Computed values

Pb2Sn2S3Se [Pm], Al substituting for Sn (next to 4 S and 2 Se), 1 in 8
functional: HSE06
calculated widest DOS gap near the Fermi level EF: 0.293 eV
calculated energy separation between the highest filled and lowest empty states: 0.000 eV

Na3ScF6 [P21/c], H substituting for F (site 1 of 3), 1 in 24
functional: r²SCAN
calculated widest DOS gap near the Fermi level EF: 5.376 eV
calculated energy separation between the highest filled and lowest empty states: 5.376 eV

CaSc2O4 [I41/amd]
functional: HSE06
calculated widest DOS gap near the Fermi level EF: 5.561 eV
calculated energy separation between the highest filled and lowest empty states: 5.561 eV

BaO9Si4 [No. 188], cobalt-for-silicon substitution (6-fold site), substituted fraction x = 1/8
functional: HSE06
calculated widest DOS gap near the Fermi level EF: 2.645 eV
calculated energy separation between the highest filled and lowest empty states: 1.775 eV
total spin magnetic moment of the cell: 5 μB
largest atomic spin magnetic moment: 3.526 μB

AlB6N7 [C2], neutral N vacancy (site 3 of 4), 56-atom cell
functional: HISS
calculated widest DOS gap near the Fermi level EF: 2.538 eV
calculated energy separation between the highest filled and lowest empty states: 1.904 eV
total spin magnetic moment of the cell: 1 μB
largest atomic spin magnetic moment: 0.098 μB

AgRbSe2Zn [No. 12], indium-for-zinc substitution, substituted fraction x = 1/6
functional: HSE06
calculated widest DOS gap near the Fermi level EF: 1.725 eV
calculated energy separation between the highest filled and lowest empty states: 0.000 eV

Cd5S8Se2Zn5 [No. 8], bismuth-for-selenium substitution (site 2 of 2), substituted fraction x = 1/4
functional: DD-r²SCANH
calculated widest DOS gap near the Fermi level EF: 0.636 eV
calculated energy separation between the highest filled and lowest empty states: 0.000 eV

K2O2Zn [No. 72]
functional: r²SCAN+D4
calculated widest DOS gap near the Fermi level EF: 2.715 eV
calculated energy separation between the highest filled and lowest empty states: 2.715 eV

GdKTe2 [No. 166], neutral interstitial hydrogen, calculated in a cell of 28 atoms
functional: HSE06
remark: doubtful: the run may have ended in a false, metastable or unconverged electronic or spin state
calculated widest DOS gap near the Fermi level EF: 1.084 eV
calculated energy separation between the highest filled and lowest empty states: 1.084 eV
total spin magnetic moment of the cell: 50 μB

AlGa2InSb4 [No. 111]
functional: HSE06
calculated widest DOS gap near the Fermi level EF: 0.769 eV
calculated energy separation between the highest filled and lowest empty states: 0.769 eV

NbO4V [No. 51], hafnium-for-vanadium substitution, substituted fraction x = 1/4
functional: HSE06
calculated widest DOS gap near the Fermi level EF: 1.219 eV
calculated energy separation between the highest filled and lowest empty states: 0.092 eV
total spin magnetic moment of the cell: 7 μB
largest atomic spin magnetic moment: 1.815 μB

NbO8ScSi2 [No. 82], bismuth-for-silicon substitution (site 2 of 2), substituted fraction x = 1/4
functional: mTASK
calculated widest DOS gap near the Fermi level EF: 2.450 eV
calculated energy separation between the highest filled and lowest empty states: 0.198 eV

Rb2KNbO4 [I-42m], neutral H interstitial, 32-atom cell
functional: HSE06
calculated widest DOS gap near the Fermi level EF: 4.177 eV
calculated energy separation between the highest filled and lowest empty states: 0.000 eV

orthorhombic beryllium silicon nitride, indium-for-silicon substitution, substituted fraction x = 1/8
functional: optB88-vdW
calculated widest DOS gap near the Fermi level EF: 4.907 eV
calculated energy separation between the highest filled and lowest empty states: 0.000 eV

elpasolite-type F6FeK2Li, neutral interstitial fluorine, calculated in a cell of 30 atoms
functional: HSE06
calculated widest DOS gap near the Fermi level EF: 1.591 eV
calculated energy separation between the highest filled and lowest empty states: 1.387 eV
total spin magnetic moment of the cell: 14 μB
largest atomic spin magnetic moment: 4.241 μB

Cd2S5SeZn4 [No. 8]
functional: DD-PBE0
calculated widest DOS gap near the Fermi level EF: 2.441 eV
calculated energy separation between the highest filled and lowest empty states: 2.441 eV

Cu2ZnSiS4 (copper zinc silicon sulfide) [No. 31], iron-for-zinc substitution, substituted fraction x = 1/4
functional: HSE06
calculated widest DOS gap near the Fermi level EF: 2.448 eV
calculated energy separation between the highest filled and lowest empty states: 2.448 eV
total spin magnetic moment of the cell: 4 μB
largest atomic spin magnetic moment: 3.525 μB
experimental value: undoped Cu2ZnSiS4 (orthorhombic wurtz-stannite, Pmn21): optical gap 3.25 eV (optical band edge)

AsCuIn2S2 [No. 119], chlorine-for-sulfur substitution, substituted fraction x = 1/10
functional: HSE06
calculated widest DOS gap near the Fermi level EF: 0.614 eV
calculated energy separation between the highest filled and lowest empty states: 0.000 eV

Al5As7In3P [No. 8], germanium-for-aluminum substitution (site 2 of 5), substituted fraction x = 1/15
functional: r²SCAN
remark: doubtful
calculated widest DOS gap near the Fermi level EF: 0.469 eV

O6Ru2Sr [No. 162], iridium-for-ruthenium substitution, substituted fraction x = 1/6
functional: HSE06
remark: doubtful: the cells may be in different spin or electronic states, so their differences needn't come from the stated change
calculated widest DOS gap near the Fermi level EF: 1.823 eV
experimental value: undoped O6Ru2Sr (P-31m): band gap 0.4 eV (single crystal, 10 K, Ru L3 RIXS)

Cu2Ga2SeTe3 [No. 5], neutral selenium monovacancy, calculated in a cell of 32 atoms
functional: HSE06
calculated widest DOS gap near the Fermi level EF: 0.949 eV
calculated energy separation between the highest filled and lowest empty states: 0.949 eV

Mg3S5Te3Zn5 [No. 156]
functional: mBEEF
calculated widest DOS gap near the Fermi level EF: 1.041 eV
calculated energy separation between the highest filled and lowest empty states: 1.041 eV

KNbO3 [Amm2], Cd substituting for K, 1 in 6
functional: AM05
calculated widest DOS gap near the Fermi level EF: 1.683 eV
calculated energy separation between the highest filled and lowest empty states: 0.000 eV

Cd3S2Te2Zn [No. 6]
functional: HSE06
calculated widest DOS gap near the Fermi level EF: 1.391 eV
calculated energy separation between the highest filled and lowest empty states: 1.391 eV